First-principles data

Within HSE03, tetragonal PbTiO3 in P4mm is found to have a theoretical E$_{gap}$ of 3.0 eV.
Sn at the As position (Sn$_{As}$) in BaCu$_2$As$_2$ in I4/mmm, no. 139 (1 in 10) was studied in DFT (PBEsol), where its substitution energy E$_{sub}$ equals 0.5 eV.
A neutral vacancy on the Si sublattice (V$_{Si}$) (site 4 of 7) in Ge$_3$Si$_7$ in R3m, no. 160 (40-atom cell) was studied in DFT (PBEsol), where its mean radial displacement of the defect's first coordination shell (positive outward) equals -0.520 angstrom and its max. displacement of host atoms equals 1.527 angstrom.
Within GLLB-SC, the (10-10) surface of NiAs-type MgTe in P63/mmc (10.9 Å film) is found to have a theoretical E$_g$ (direct) of 3.367 eV. Measurements on bulk MgTe (F-43m) find a band gap of 3.5 eV (quoted in the Experimental column of Table 1).
Within DFT (PBEsol), a neutral Sn vacancy in SnGeO4 in P-421m (24-atom cell) is found to have a net spin magnetic moment per cell of 3.969 μB and a largest on-site spin moment of 0.366 μB.
Within DFT (PBEsol), a neutral Al vacancy defect (next to 8 Al, 1 Nb, 1 Ti and 2 W) in TiNbW2Al12 in I4/mmm (simulation box of 32 atoms) is found to have a mean radial displacement of the defect's first coordination shell (positive outward) of -0.056 angstrom and a max. displacement of host atoms of 0.145 angstrom.
A sheet of 1T-HfSe2 in P-3m1 (3 layers) was studied in DFT (LDA), where its electron affinity (EA) equals 5.4 eV.
Within RPBE+D3, Pb substituting for In in InGaAl2N4 in P-42m (1 in 4) (remark: doubtful: it includes the strain energy of another functional's geometry) is found to have a substitution energy E$_{sub}$ of 2.6 eV.
Within PET-OMAD-S+D3(BJ) (machine-learned potential), WMoS$_3$Se in Cm, no. 8 is found to have an average volume per atom of 17 A^3/atom.
A (1 1 0)-oriented surface of B1 PbSe (11.0 Å film) was studied in WC, where its ionization energy equals 4.4 eV.
Within DFT (r2SCAN), Si$_3$CGe$_2$ in P3m1, no. 156 is found to have a near-Fermi-level density of states (DOS, window half-width ≈ 0.2 eV) of 0.102 states/eV per atom.
Ti$_2$NbAl$_3$ in P$\bar{3}$m1, no. 164 was studied in LDA (VWN), where its near-Fermi-level density of states (DOS, window half-width ≈ 0.2 eV) equals 0.656 states/eV per atom.
A neutral vacancy on the O sublattice (V$_{O}$) in double perovskite Ba$_2$NiMoO$_6$ (30-atom cell, from the pure elements) was studied in DFT (PBE), where its energy of formation equals 3.5 eV.
The (0001) surface of trigonal Te in P3121 (11.9 Å film) was studied in HSE03, where its ionization energy equals 5.3 eV. As measured, Te (P3121) has an ionisation energy of 4.9 eV (photoemission threshold).
ScNbGa$_2$Sb$_2$ in Amm2, no. 38 was studied in DFT (PBEsol), where its near-Fermi-level density of states (DOS, window half-width ≈ 0.2 eV) equals 0.356 states/eV per atom.
A (1 1 0)-oriented surface of cubic diamond (C) (5.0 Å film, hydrogen-capped) was studied in PBE+D3(BJ), where its ionization energy equals 3.5 eV.
Within DFT (PBE), a (11$\bar{2}$0)-oriented surface of TiNbCN in R3m, no. 160 (9.2 Å film) is found to have an electron work function of 3.5 eV.
A (110) surface slab of MgO (about 8 Å thick, with Cd for the outermost Mg) was studied in DFT (LDA), where its mean NN distance equals 1.965 angstrom, its thickness t measured between outermost atomic centres equals 6.705 angstrom and its minimum distance d$_{min}$ from a substitution site to any atom in the rest of the slab equals 2.077 angstrom.
TiSiC$_2$ in P3m1, no. 156 was studied in DFT (PBE), where its average volume per atom equals 12 A^3/atom.
A (1 0 0)-oriented surface of β-GeTe (12.0 Å film) was studied in rVV10 (remark: doubtful: the cells may differ in a second way, such as a distortion that only some of them made, so their differences needn't come from the stated change), where its ionization energy equals 4.3 eV.
Within DFT (PBE), a (0 1 0)-oriented surface of NaLaNi$_2$O$_4$ in Amm2, no. 38 (7.3 Å film) is found to have a mean NN distance of 1.968 angstrom, a slab thickness between the outermost nuclei of 5.754 angstrom and a minimum distance between any two atoms of 1.838 angstrom.
Within DFT (PBEsol), a (1 0 1)-oriented surface of CoPtSi$_4$ in P4/mmm, no. 123 (12.8 Å film) is found to have an electron work function of 4.9 eV.
WMoS$_4$ in Cm, no. 8 was studied in MACE-MPA-0 (machine-learned potential) (remark: doubtful: it includes the strain energy of another functional's geometry), where its formation energy equals -0.8 eV per atom.
Within SevenNet-l3i5+D3(BJ) (machine-learned potential), a 2D slab of 3R-MoSe$_2$ in R3m, no. 160 (1 layer) is found to have a cleaving energy of 0.5 J m-2.
Hf$_2$TiVO$_8$ in P$\bar{1}$, no. 2 was studied in PET-OMat-S (machine-learned potential), where its compression modulus equals 207 GPa.
FeNiSi$_2$ in Pmn2$_1$, no. 31 was studied in DFT (PBEsol), where its formation energy equals -0.6 eV per atom.
Within optB88-vdW, a (1 1 0)-oriented surface of Rb$_2$SiF$_6$ in Fm$\bar{3}$m, no. 225 (9.1 Å film) is found to have a theoretical E$_g$ (direct) of 6.870 eV.
A neutral vacancy on the Li sublattice (V$_{Li}$) (site 1 of 2) in LiAg in P3m1, no. 156 (36-atom cell, Ag-rich) was studied in r²SCAN+D4, where its energy of formation equals 0.6 eV.
Within SevenNet-0 (machine-learned potential), neutral Se on the Sn site (Se$_{Sn}$) in HfSnS$_3$Se in P3m1, no. 156 (24-atom cell, from the pure elements) (remark: doubtful: it includes the strain energy of another functional's geometry) is found to have an energy of formation of 2.2 eV.
A 2D slab of BiSb$_3$Te$_6$ in Cm, no. 8 (1 layer) was studied in PBE+D3(BJ), where its electron effective mass m* equals 0.10 m_e.
Within PET-OMat-S (machine-learned potential), PbSnSTe in R3m, no. 160 (remark: doubtful: the cell is unstable against strain in DFT) is found to have a compression modulus of 34 GPa.
Within DFT (PBE), neutral Ga on the P site (Ga$_{P}$) (site 2 of 4) in In$_3$GaP$_4$ in Cm, no. 8 (32-atom cell) is found to have a mean radial displacement of the defect's first coordination shell (positive outward) of 0.070 angstrom and a max. displacement of host atoms of 0.122 angstrom.